Computed values

Crystal & Symmetry & Case & Method & Volume [Å³ per atom] & experiment \\
\hline
ZnTe & P6422 & - & LDA & 24.7 & ZnTe (F-43m): volume 28.22 Å³/atom (diffraction) \\
alpha-BeCl$_{2}$ & - & biaxial ε$_{∥}$ = -1%, (100) plane & r²SCAN+D3(BJ) & 21.6 & unstrained BeCl2 (Ibam): volume 22.58 Å³/atom (diffraction) \\
GeF4 & I4/mmm & - & PET-MAD-S 1.6+D3(BJ) (machine-learned potential) & 11.3 & GeF4 (I-43m): volume 16.50 Å³/atom (diffraction) \\
Si$_{2}$GeO$_{6}$ & C222 & biaxial ε$_{∥}$ = -1%, (001) plane & LDA & 14.3 & - \\
delafossite AgTaN$_{2}$ & - & - & r2SCAN & 13.5 & - \\
BaSr2TiCrO8 & R3m & - & PBEsol & 14.8 & - \\
Ta3Ti2C5 & C2/m & +1.5% uniaxial strain along [010] & PBEsol & 10.7 & - \\
InGa$_{4}$AlN$_{6}$ & Cm & - & GFN1-xTB (tight binding) & 13.5 & - \\
PtTe & R-3m & - & rev-vdW-DF2 & 23.2 & volume 22.65 Å³/atom (diffraction) \\
Ga$_{2}$InB$_{3}$Sb$_{6}$ & R3 & P = 3 GPa & rev-vdW-DF2 & 22.4 & - \\
L10 FeNi & P4/mmm & biaxial ε$_{∥}$ = +1%, (001) plane & EAM (force field) & 10.4 & unstrained FeNi (P4/mmm): volume 11.49 Å³/atom (diffraction) \\
AlBSb2 & R3m & - & PBE & 24.1 & - \\